Calculated properties

revPBE run on Ga2InPSb2 in P3m1 finished: density of states within about 0.2 eV of the Fermi energy = 0.098 states/eV per atom
GGA-PBEsol run on zinc blende SnC in F-43m finished: mean atomic volume = 16 Å³ per atom
GGA-PBEsol run on SnO2 in Fddd (remark: doubtful) finished: directionally averaged hole effective mass (harmonic mean) = 3.810 m₀
GGA-PBEsol run on orthorhombic InS finished: mean atomic volume = 23 Å³ per atom [observed: volume 23.29 Å³/atom (diffraction)]